Computed values

Al5CoTaTi3 (P4mm); EAM (force field) (remark: doubtful: it relaxed to a cell whose proportions differ from the given one's by over 8%; without LO-TO splitting); highest Γ-point phonon frequency 290 cm-1
CH4N2Se (P-421m), +2% biaxial strain in the (001) plane; HSE06+D3; average volume per atom 14.5 Å^3/atom
AlZnNiSc (F-43m); MACE-MPA-0 (machine-learned potential); average volume per atom 15.0 Å^3/atom
TlAg2RbSe2 (P-3m1); HSE; average volume per atom 28.5 Å^3/atom
radium oxide (RaO) (P63/mmc); PET-MAD-S 1.6 (machine-learned potential); bulk modulus B 66 GPa
SnGe4C (Cm), -1% uniaxial strain along [001]; LAK; average DOS within approximately ±0.2 eV of the Fermi level 0.082 states/eV per atom
SnCoPt (C2/m); DFT-LDA (remark: doubtful: it includes the strain energy of another functional's geometry); E_f -0.07 eV per atom
Cd3V (Pm-3m), -1.5% uniaxial strain along [110]; AM05 (remark: not the ground state); average volume per atom 18.4 Å^3/atom
Hf2Cu4Te5S (Cm); LAK; computed smallest valence-to-conduction band gap at the same k-point 0.618 eV
NbWTaC3 (P3m1); MS2; average volume per atom 10.8 Å^3/atom
MgIrRuMnC (Pmmm); MACE-MPA-0 (machine-learned potential) (remark: not the ground state); average volume per atom 13.1 Å^3/atom
ZrKTe2 (R3m); TPSS; average DOS within approximately ±0.2 eV of the Fermi level 0.594 states/eV per atom; avg. Fermi velocity vF 3.766 10⁵ m/s
ZnAu6Sc (C2/m), C2/m order; MACE-MPA-0 (machine-learned potential); bulk modulus B 116 GPa
Nb7Ge (I4/mmm), -1.5% uniaxial strain along [110]; SOGGA; average DOS within approximately ±0.2 eV of the Fermi level 1.152 states/eV per atom
BiInRbH (P3m1); rev-vdW-DF2; E_f -0.24 eV per atom
MoWVSe6 (P3m1); r2SCAN+rVV10; E_f -0.74 eV per atom
Ta2Na2Se3S (P3m1); HSE; computed E_gap 0.92 eV
lead metagermanate (PbGeO3) (Pmmn); SCAN (remark: doubtful: it includes the strain energy of another functional's geometry); E_f -1.33 eV per atom
NS3F (Pc); SOGGA11 (remark: doubtful); electron effective mass 1.85 m0
Sn2HfS2Se4 (P3m1); rev-vdW-DF2; mh* (harmonic average over directions) 0.603 m0; modulus of rigidity (Hill average) 20.43 GPa; isotropic Young's modulus in the Voigt–Reuss–Hill (VRH) scheme 50.89 GPa; elastic constant C11 113.1 GPa; elastic constant C12 27.60 GPa
rhombohedral lanthanum cobaltite, -0.5% biaxial strain in the (0001) plane; PET-OMat-S (machine-learned potential); strain-induced change in total energy 0.385 meV/atom; mean in-plane stress σ∥ (positive = tensile) -1.092 GPa
CClF3 (Cmc21), at 4 GPa; HSE06+D3; distance from fluorine to the furthest atom in its first coordination sphere 1.332 Å; ΔV/V0 -22.61 %
BaTi2O5 (Pnma), +1.5% biaxial strain in the (100) plane; GGA-PBEsol; average volume per atom 13.7 Å^3/atom [lab value: unstrained BaTi2O5 (C2): volume = 12.70 Å³/atom (293 K, diffraction)]
KLaSeTe (R3m); GGA-PBEsol; lowest zone-center optical phonon frequency (negative if imaginary) 88.96 cm-1; orientationally averaged electronic relative permittivity εr,∞ 6.044; zero-frequency electronic refractive index (directional average) 2.458; optical birefringence (extraordinary minus ordinary) -0.410
NbNiO3 (R-3c); GGA-PBEsol; average volume per atom 10.8 Å^3/atom
C24H16F4I2N2 (P-1), -1.2% uniaxial strain along [010]; r2SCAN+D3(BJ) (remark: doubtful: the cells may differ in a second way, such as a distortion that only some of them made, so their differences needn't come from the stated change); mh* (harmonic average over directions) 4.529 m0
NbMgO3 (Cmcm); r²SCAN; E_f -2.78 eV per atom
Sn4Ir (Ccce), +1% uniaxial strain along [001]; r²SCAN; average volume per atom 23.4 Å^3/atom [lab value: unstrained Sn4Ir (I41/acd): volume = 22.66 Å³/atom (diffraction)]
Au6NiBi (P4/mmm); HSE; lowest zone-center optical phonon frequency (negative if imaginary) 24.10 cm-1
TaRuO4 (P2/c); HSE; magnetization M 0.17 μB per atom
NiFe3Nb2 (R-3m), spins parallel; AM05; magnetization M 0.45 μB per atom
RbPuCO5 (P63/mmc); HISS; computed E_gap 6.07 eV